Computed values

compound	space group	case	method	remark	result	measured
AlNaSi	P4/nmm	+1% (001) biaxial strain	PET-OMat-S (machine-learned potential)	-	volume 21 Å³/atom	unstrained AlNaSi (P4/nmm): volume = 21.03 Å³/atom (diffraction)
Ga<sub>2</sub>Al<sub>2</sub>In<sub>2</sub>Te<sub>5</sub>Se	Cm	+1.5% uniaxial deformation along [010]	r2SCAN+D3(BJ)	-	volume 32 Å³/atom	-
SnPtSr	P2<sub>1</sub>3	-	r2SCAN meta-GGA	-	computed band-gap energy 0.0 eV	-
Bi<sub>2</sub>Ba<sub>4</sub>O	I4mm	-	vdW-DF-cx	-	volume 36 Å³/atom	-
GaSb	I-4m2	-	GGA-PBEsol	-	volumetric mass density 6.966 g/cc; average nearest-neighbour interatomic distance 2.827 Å; length of lattice vector a 5.440 Å; lattice parameter c 3.085 Å; minimum pair distance r<sub>min</sub> around Ga sites 2.827 Å	GaSb (zincblende, F-43m): density = 5.614 g/cm³
VHf<sub>8</sub>	I4/mmm	-	PET-OMat-S (machine-learned potential)	-	formation enthalpy 0.2 eV/atom	-
VK<sub>2</sub>Cl<sub>3</sub>F	Immm	ferromagnetically ordered	GGA-PBEsol	-	density of states within about 0.4 eV of the Fermi energy 0.258 states/eV per atom; spin polarization near the Fermi level 100 %; maximum site-projected spin moment 2.111 Bohr magnetons	-
AuY<sub>4</sub>AsSe<sub>2</sub>	P2/m	-1.6% uniaxial deformation along [010]	SevenNet-l3i5 (machine-learned potential)	-	volume 25 Å³/atom	-
Co<sub>4</sub>MnTe<sub>6</sub>	R-3	-3% equibiaxial strain in (0001), other strain components zero	GGA-PBEsol	not the ground state	total magnetic moment per atom 0.2 μB per atom	-
NiTi<sub>2</sub>	I4/mcm	-	HSE12	-	density of states within about 0.2 eV of the Fermi energy 0.457 states/eV per atom; C<sub>11</sub> 159.4 GPa; C<sub>12</sub> 238.3 GPa; C<sub>13</sub> 87.43 GPa; C<sub>33</sub> 214.5 GPa; C<sub>44</sub> 24.00 GPa	-
Al<sub>2</sub>Cu<sub>2</sub>AgRh<sub>3</sub>	Pmmm	-0.8% uniaxial deformation along [010]	r2SCAN meta-GGA	-	density of states within about 0.2 eV of the Fermi energy 0.343 states/eV per atom; E<sub>strained</sub> − E<sub>unstrained</sub> 0.604 meV per atom; longitudinal stress in uniaxial tension (+) or compression (−) -1.856 GPa	-
ZrGeSi<sub>4</sub>N<sub>8</sub>	I-4	-	HSE06 hybrid DFT	-	formation enthalpy -1.0 eV/atom	-
AuV	P4/mmm	-	GGA-PBEsol	-	elastic-constant Debye temperature T<sub>D</sub> 319.4 K	-
Y6CoBiSb	P-6	+2% isotropic strain within the (10-10) plane	GGA-PBEsol	-	volume 27 Å³/atom	-
VTiSc<sub>2</sub>O<sub>6</sub>	R3	-	r2SCAN meta-GGA	not the ground state	volume 11 Å³/atom	-
C4I4S3	P-1	-	HSE06+D3(BJ)	-	computed smallest direct gap 1.674 eV	-